Simulation summary

PBE+D3(BJ) gives orthorhombic Ca3PSb (#25) a calculated min. direct gap of 0.406 eV.

r2SCAN+D3(BJ) predicts that tetragonal ZnPbTe2 (#115) (constrained to the CdZnTe2 lattice) (remark: doubtful: the gap is so narrow that the bands may be crossed or inverted) has a calculated min. direct gap of 1.257 eV.

HSE06@PBE predicts that Y2GeSnO7 (Cm) has a calculated min. direct gap of 5.067 eV.

DFT (r2SCAN) predicts that trigonal AlIn2P3 (#156) (constrained to the In2AlAs3 lattice) has a calculated min. direct gap of 1.051 eV.

GW (G₀W₀@PBEsol) predicts that orthorhombic GeSi2 (#74) (under 1.5 GPa) has a calculated min. direct gap of 1.389 eV.

rev-vdW-DF2 predicts that tausonite (TiSrO3) (under 10 GPa) has a calculated min. direct gap of 2.232 eV. Experimentally, TiSrO3 (cubic perovskite, Pm-3m) at ambient pressure has a smallest direct gap of 3.75 eV.

DFT-PBEsol gives NaCl (+2% uniaxial deformation along [001], cell otherwise fixed) a calculated min. direct gap of 4.938 eV. Experiment gives unstrained NaCl (NaCl structure, Fm-3m) a band gap of 8.6 eV.

HSE06@PBE predicts that MgZnZr2O6 (Cm) has a calculated min. direct gap of 4.837 eV.

DFT-PBEsol gives tetragonal Ti2HfSr3O9 (#123) (-1.2% strain applied along the [001] axis) a calculated min. direct gap of 2.094 eV.

r2SCAN0 gives Pb3HgSe4 (R-3m) a calculated min. direct gap of 1.672 eV.

HSE06@PBE predicts that trigonal ordered Ge0.5Si0.5O2 (#164) (under 6 GPa) has a calculated min. direct gap of 6.068 eV.

HSE06@PBE gives GaInO3 II ((0001)-plane biaxial strain: +1%) a calculated min. direct gap of 3.283 eV. When unstrained GaInO3 (β-Ga2O3 type, C2/m) is measured, the band gap is 3.3 eV (approximate).

HSE06@PBE gives monoclinic ordered SnSe1.25S0.75 (#8) ((010)-plane biaxial strain: -1%) a calculated min. direct gap of 1.147 eV.

DFT-PBE predicts that normal spinel Al2MgO4 has a calculated min. direct gap of 5.283 eV.

hybrid DFT (HSE06) predicts that ZrSi5N8 (R-3m) (on the lattice of GeSi5N8) has a calculated min. direct gap of 2.862 eV.

PBE0@PBE predicts that rhombohedral BiNaS2 (#166) has a calculated min. direct gap of 2.863 eV. As measured, BiNaS2 (alloy, Fm-3m) has a band gap of 1.4 eV (nanostructure, optical absorption).

GW (G₀W₀@PBE) predicts that 2H-WTe2 (#194) has a calculated min. direct gap of 1.401 eV.

rev-vdW-DF2 gives orthorhombic AuAsF4 (#65) (constrained to the AuSbF4 lattice) a calculated min. direct gap of 0.736 eV.

HSE06@PBE gives a two-dimensional crystal of GaIn5Se6 (+4.8% in-plane biaxial strain) a calculated min. direct gap of 1.357 eV.

HSE06@PBE gives rhombohedral AlGa5N6 (#146) (-1% strain applied along the [0001] axis) a calculated min. direct gap of 3.586 eV.

PBE0 gives orthorhombic Ti2GaTlS6 (#25) (-1.5% strain applied along the [100] axis) a calculated min. direct gap of 2.358 eV.

HSE06@PBE predicts that monoclinic ordered Cd0.25Zn0.75Te (#8) (under 12 GPa) has a calculated min. direct gap of 1.694 eV.

PBE0@PBE gives LiSbS2 (R-3m) (-1% uniaxial strain along [11-20]) a calculated min. direct gap of 2.029 eV.

HSE06@PBE gives rhombohedral GaBP2 (#160) (+0.5% strain applied along the [0001] axis) a calculated min. direct gap of 2.123 eV.